Computed values

Q: What does GGA-PBE give for YNbO4 (yttrium orthoniobate) (#14)?
A: The calculated band gap is 2.23 eV.
When YNbO4 (C2/c) is measured, the band gap is 4.1 eV.

Task: estimate the GGA-PBE result for a sheet of FeTaSe4 (uniaxial Δa/a0 = +3.6%, with a the shortest lattice vector) (remark: without LO-TO splitting).
Answer: ω_max(Γ) 305 cm⁻¹

Q: What does GGA-PBEsol give for a sheet of SnZnSSe (uniaxial ΔL/L0 = -1% along the in-plane direction orthogonal to a shortest lattice vector)?
A: The transverse in-plane strain ε_trans is 0.274 %.

Task: estimate the r²SCAN result for ZnSO4 (zinc(II) sulfate) (#216).
Answer: ΔHf -1.48 eV/atom
In experiments on ZnSO4 (orthorhombic, Pnma), the formation enthalpy is -980 kJ/mol.

Task: estimate the r²SCAN result for cubic barium metastannate (#221) ([001] axis strained by +1%, remaining dimensions unchanged) (remark: doubtful).
Answer: orientationally averaged effective hole mass (harmonic average) 1.040 m₀

Q: What does GGA-PBE give for Cu5NiO8 (R-3m)?
A: The ρ is 5.834 g/cm^3, the mean nearest-neighbour distance is 1.939 Å, the a-axis lattice constant is 5.858 Å, the unit-cell edge length c is 14.49 Å and the mean first-shell distance at the Cu site is 1.997 Å.

Task: estimate the HSE06@PBE result for α-molybdenum(III) chloride.
Answer: highest spin magnetic moment among all atomic sites 1.534 μ_B

Q: What does GGA-PBEsol give for PdNi3Si4 (#6)?
A: The average volume per atom is 12.5 Å³/atom.

Task: estimate the mBJ result for Mg2Pb (dimagnesium plumbide) (#225) (external pressure of 2 GPa) (remark: doubtful: the gap is so narrow that the bands may be inverted).
Answer: orientationally averaged effective hole mass (harmonic average) 0.111 m₀
As measured, Mg2Pb (Fm-3m) at ambient pressure has a hole mass of 0.35 m_e.

Q: What does EAM (force field) give for TiCuAl2 (Imm2) (+1.5% uniaxial strain along [010]) (remark: doubtful: it relaxed to a cell whose proportions differ from the given one's by over 8%)?
A: The average volume per atom is 16.1 Å³/atom.

Q: What does rVV10 give for AlB2-type ThNi2?
A: The calculated band gap is 0.00 eV.

Q: What does rVV10 give for Sc2InGaSe6 (R3) (+2% biaxial strain in the (0001) plane, other dimensions held)?
A: The calculated band gap is 0.20 eV.

Task: estimate the r²SCAN result for MgZnO2 (#166) (remark: doubtful: it includes the strain energy of another functional's geometry).
Answer: relative energy vs. the Pc polymorph -2.16 meV atom⁻¹

Task: estimate the GGA-PBEsol result for cubic europium(II) titanate (+2.4% biaxial (110) strain at constant perpendicular cell length).
Answer: highest spin magnetic moment among all atomic sites 6.499 μ_B, strain energy per atom 16.99 meV atom⁻¹ and avg. in-plane stress (+ = tension) 9.637 GPa

Q: What does LDA give for B1 silver monochloride (+1.5% uniaxial deformation along [110]) (remark: doubtful)?
A: The orientationally averaged effective hole mass (harmonic average) is 0.635 m₀.

Q: What does SevenNet-l3i5 (machine-learned potential) give for rock-salt InSb (Fm-3m) (+0.5% biaxial strain in the (001) plane)?
A: The average volume per atom is 29.2 Å³/atom.
Experiment gives unstrained InSb (F-43m) a volume of 34.12 Å³/atom (diffraction).

Task: estimate the WC result for AsCuS2 (#156).
Answer: incompressibility 91 GPa

Q: What does GGA-PBE give for HfZr2O6 (C2)?
A: The calculated band gap is 4.59 eV.

Task: estimate the CHGNet 0.3.0 (machine-learned potential) result for VNbO4 (Cmmm) (-3% uniaxial strain along [100]).
Answer: average volume per atom 11.4 Å³/atom

Task: estimate the GGA-PBEsol result for MoP (P-6m2) (+2.4% biaxial strain in the (0001) plane, other dimensions held) (remark: without LO-TO splitting).
Answer: ω_max(Γ) 388 cm⁻¹
Experimentally, unstrained MoP (P-6m2) has a highest zone-centre phonon of 409 cm⁻¹ (single crystal, Raman at room temperature).

Task: estimate the PET-OMat-S (machine-learned potential) result for Ru5Pt (#187).
Answer: lowest optical phonon frequency at Γ (imaginary shown as negative) 68.53 cm⁻¹

Task: estimate the HSE06@PBE result for HfZr3O8 (#111).
Answer: calculated band gap 6.15 eV

Task: estimate the r²SCAN result for Hf2Sn2S7Se (#8).
Answer: smallest first-neighbour distance of sulfur 2.510 Å and maximum distance from S to its first-shell neighbors 2.687 Å

Task: estimate the GGA-PBEsol result for CrNiSe2 (#164) (-0.8% uniaxial deformation along [1-100]).
Answer: net magnetic moment μ 0.57 μ_B/atom

Task: estimate the MACE-MPA-0 (machine-learned potential) result for Ga5NP2As2 (#160) (remark: without LO-TO splitting).
Answer: ω_max(Γ) 534 cm⁻¹

Task: estimate the PET-OMat-S (machine-learned potential) result for HfTiO4 (hafnium titanate) (#12) (remark: without LO-TO splitting).
Answer: ω_max(Γ) 769 cm⁻¹

Q: What does GGA-PBEsol give for In3Al5Sb8 (Cm)?
A: The a-axis lattice constant is 29.11 Å, the lattice parameter b is 4.458 Å, the unit-cell edge length c is 7.686 Å, the ρ is 4.858 g/cm^3, the mean nearest-neighbour distance is 2.689 Å and the β angle of the conventional unit cell is 94.94 degrees.

Q: What does PBE+U give for CaNi2V2O8 (R-3)?
A: The average volume per atom is 11.9 Å³/atom.

Q: What does GGA-PBEsol give for Co2AgCu2 (C2/m) (+1% uniaxial strain along [001])?
A: The a-axis lattice constant is 8.061 Å, the lattice parameter b is 3.484 Å, the unit-cell edge length c is 5.902 Å, the ρ is 9.650 g/cm^3, the mean nearest-neighbour distance is 2.486 Å and the smallest first-neighbour distance of cobalt is 2.448 Å.

Task: estimate the LDA+U result for Ge3SiO8 (#12).
Answer: orientationally averaged effective hole mass (harmonic average) 1.232 m₀

Q: What does LAK give for Sr2HfPbO6 (P4/mmm) (remark: doubtful: it includes the strain energy of another functional's geometry)?
A: The ΔHf is -2.78 eV/atom.

Q: What does GFN1-xTB (tight binding) give for gray tin (elemental tin) (+1% biaxial (001) strain at constant perpendicular cell length)?
A: The strain energy per atom is 2.730 meV atom⁻¹ and the avg. in-plane stress (+ = tension) is 1.203 GPa.